Computed values

monoclinic WCl4 (space group C2/m) by r²SCAN+U+rVV10 -> calculated energy gap 1.1 eV
tetragonal SnGa4Ba4Se12 (space group P-421c), structure relaxed with r2SCAN+rVV10 by G0W0@r²SCAN -> calculated energy gap 2.9 eV [measured: band gap 2.16 eV (tetragonal)]
Ba3MgTa2O9 (space group P-3m1), on the r2SCAN structure by r²SCANh -> calculated energy gap 4.7 eV
orthorhombic W2BiSmO9 (space group Pnma), with r2SCAN cell and atomic positions by hybrid DFT (HSE06) (remark: 4f levels left out) -> calculated energy gap 4.4 eV
rock salt RbF, with r2SCAN cell and atomic positions by r²SCANh -> calculated energy gap 7.3 eV [measured: band gap 10.0 eV (approximate value)]
orthorhombic CuLa3O2S3 (space group Pnma), with r2SCAN cell and atomic positions by HISS -> calculated energy gap 2.2 eV
diamond-cubic Ge, with r2SCAN cell and atomic positions by hybrid DFT (HSE06) -> calculated energy gap 0.8 eV
α-MoO3 (space group Pnma) by hybrid DFT (HSE06) (remark: it relaxed far from the starting structure) -> calculated energy gap 3.5 eV [measured: optical gap 3.05 eV (direct edge, optical spectra)]
β-Ga2Se3 (space group Cc), with r2SCAN cell and atomic positions by G0W0@PBE -> calculated energy gap 2.2 eV [measured: band gap 1.98 eV (β, 300 K, indirect, optical absorption)]
B20 FeGe (space group P213) by OFR2 -> calculated energy gap 0.0 eV [measured: band gap 0 eV (a metal, no gap)]
tetragonal CuBaSF (space group P4/nmm), with r2SCAN cell and atomic positions by r²SCAN0 -> calculated energy gap 3.7 eV [measured: band gap 3.2 eV (optical measurement)]
InVO4 (space group Cmcm) by rVV10 -> calculated energy gap 2.9 eV
cubic Sc2O3 (space group Ia-3), on the r2SCAN structure by G0W0@HSE06 -> calculated energy gap 7.0 eV [measured: band gap 6.3 eV (bixbyite)]
2H-WSe2 (space group P63/mmc), structure relaxed with r2SCAN+rVV10 by G0W0@PBE -> calculated energy gap 1.4 eV [measured: band gap 1.2 eV (2H, bulk, indirect)]
monoclinic CuP2 (space group P21/c) by DFT (PBEsol) -> calculated energy gap 0.7 eV [measured: band gap 1.55 eV (optical absorption edge at room temperature)]
Pb2V2O5(SeO3)2 (space group P-1) by HSE06+D3 -> calculated energy gap 3.7 eV [measured: Pb2V2O5(SeO3)2 (triclinic): band gap 2.39 eV]
NaBa2Cu3S5 (space group C2/m), on the r2SCAN structure by hybrid DFT (HSE06) -> calculated energy gap 1.6 eV
monoclinic Rb2Zn3Se4O12 (space group P21/c), with r2SCAN cell and atomic positions by PBE0 -> calculated energy gap 6.4 eV
benitoite (TiBaSi3O9) by r²SCANh -> calculated energy gap 4.7 eV
orthorhombic InYBa2Se5 (space group Cmc21), structure relaxed with r2SCAN+rVV10 by B3LYP -> calculated energy gap 2.3 eV [measured: band gap 2.31 eV (powder, diffuse reflectance)]
Dy2S3 (space group Pnma), on the r2SCAN structure by CAM-B3LYP (remark: 4f levels left out) -> calculated energy gap 4.2 eV [measured: band gap 1.77 eV (orthorhombic)]
orthorhombic Sn2ZnNa2S6 (space group Fdd2) by HSE06, corrected for spin-orbit coupling -> calculated energy gap 2.9 eV [measured: band gap 2.71 eV (orthorhombic)]
defect chalcopyrite In2HgSe4, structure relaxed with r2SCAN+rVV10 by HSE06 with spin-orbit coupling -> calculated energy gap 1.3 eV [measured: band gap 1.58 eV (experimental column of Table 2)]
rhombohedral BiAgP2Se6 (space group R-3), structure relaxed with r2SCAN+rVV10 by hybrid DFT (HSE06) -> calculated energy gap 2.0 eV [measured: band gap 1.44 eV (single crystal, optical transmission)]
cubic Ag3PO4, with r2SCAN cell and atomic positions by HSE06 with spin-orbit coupling -> calculated energy gap 1.8 eV
hexagonal GaInO3 (space group P63/mmc), with r2SCAN cell and atomic positions by DD-RSH-CAM with spin-orbit coupling -> calculated energy gap 4.5 eV [measured: GaInO3 (β-Ga2O3 type, C2/m): band gap 3.3 eV (approximate)]
fluorite-type HgF2 by PBE0 -> calculated energy gap 3.6 eV
monoclinic Nb3Se5Cl7 (space group P21/m), structure relaxed with r2SCAN+rVV10 by G0W0@PBE -> calculated energy gap 2.0 eV [measured: band gap 1.49 eV (monoclinic, 300 K)]
monoclinic Bi2O3 by optB88-vdW -> calculated energy gap 2.2 eV [measured: band gap 2.85 eV (α, monoclinic)]
zircon-type VYO4 by hybrid DFT (HSE06) -> calculated energy gap 4.6 eV [measured: band gap 3.8 eV]
β-Na2S2 by PBE0 -> calculated energy gap 3.1 eV
orthorhombic GaLaO3 by HSE06+D3 -> calculated energy gap 5.8 eV [measured: band gap 4.4 eV (orthorhombic perovskite)]